YNb (space group Cm) was studied in MACE-MPA-0 (machine-learned potential) (remark: doubtful: it relaxed to a cell whose proportions differ from the given one's by over 8%; without LO-TO splitting), where its highest Γ-point phonon frequency equals 152 cm^-1.
cubic MgO2 (+1% biaxial strain in the (110) plane, other dimensions held) was studied in LDA, where its ΔE vs. the undeformed cell equals 1.653 meV per atom and its mean in-plane normal stress in the tension-positive convention equals 3.508 GPa.
TiSnSe (space group P3m1) was studied in WC, where its density of electronic states g(E) within roughly 0.2 eV on either side of the Fermi level equals 0.598 states/eV per atom and its mean Fermi speed equals 4.098 10⁵ m/s.
InAu2Sn (space group F-43m) was studied in PBE, where its crystal density equals 11.70 g/cm^3, its mean nearest-neighbor separation equals 3.070 Å, its lattice parameter a equals 7.089 Å and its average of the 8 shortest interatomic distances from the In site equals 3.070 Å.
TaTiC2 (space group P-6m2) was studied in r2SCAN, where its crystal density equals 8.931 g/cm^3, its mean nearest-neighbor separation equals 2.202 Å, its lattice parameter a equals 5.131 Å, its c-axis length equals 6.186 Å and its first-shell ⟨d⟩ at the Ti site equals 2.344 Å.
Within WC, a sheet of HfZrS2Se2 (-1% biaxial strain in its plane) is found to have a calculated minimum direct band gap of 0.522 eV.
RuNi3Si8 (space group Cmmm) was studied in r2SCAN, where its density of electronic states g(E) within roughly 0.4 eV on either side of the Fermi level equals 0.206 states/eV per atom.
HfZrNbN3 (space group I4mm) was studied in revPBE, where its calculated energy gap equals 0.00 eV.
CaCu3Sn4O12 (space group Im-3) was studied in PBE, where its maximum spin magnetic moment on a single atom equals 0.584 μB.
Within PBEsol, Na2CuClBr2 (space group P3m1) is found to have an effective mass of electrons of 0.29 m_0.
Pb4SSeTe2 (space group C2/m) (-1.5% uniaxial strain along [100]) was studied in PET-OMat-S (machine-learned potential), where its ΔE vs. the undeformed cell equals 0.820 meV per atom and its uniaxial stress (+ tensile, − compressive) equals -0.497 GPa.
Mo3P (space group I-42m) was studied in PET-OMAD-S (machine-learned potential), where its volume equals 14.2 Å^3/atom. In experiments on Mo3P (I-42m), the volume is 14.46 Å³/atom (173 K, diffraction).
Within r2SCAN, ZnSnO2 (space group Imma) (remark: doubtful: it includes the strain energy of another functional's geometry) is found to have an E_f of -1.32 eV atom⁻¹.
NaBiTi2O6 (space group P4mm) was studied in LAK (remark: doubtful: it includes the strain energy of another functional's geometry), where its energy relative to the C2/m phase equals -51.33 meV per atom.
fcc Pd (at 1.5 GPa) was studied in LDA, where its density of electronic states g(E) within roughly 0.2 eV on either side of the Fermi level equals 2.182 states/eV per atom and its mean Fermi speed equals 2.937 10⁵ m/s.
Within TPSS, TaNbS8 (space group P422) is found to have a density of electronic states g(E) within roughly 0.2 eV on either side of the Fermi level of 0.250 states/eV per atom.